{"formula": "As1 Au1 Sb1", "sg": "P213", "case": "P = 4 GPa", "xc": "SCAN", "density of states within about 0.4 eV of the Fermi energy [states/eV per atom]": 0.371}
{"formula": "ordered In0.5Ga0.5P", "sg": "P3m1", "xc": "revPBE0", "calculated direct gap Eg,dir [eV]": 2.113, "measured": "In0.5Ga0.5P (alloy, F-43m): band gap 1.98 eV"}
{"formula": "Ni1 Si2 Ti1", "sg": "Pmmm", "case": "lattice fixed to that of TiPtSi2", "xc": "WC", "total magnetic moment per atom [μB/atom]": 0.00}
{"formula": "La2Si2O7", "sg": "C2/m", "xc": "CHGNet 0.3.0 (machine-learned potential)", "mean atomic volume [A^3/atom]": 15.0, "measured": "La2Si2O7 (P-1): volume 13.17 Å³/atom (diffraction)"}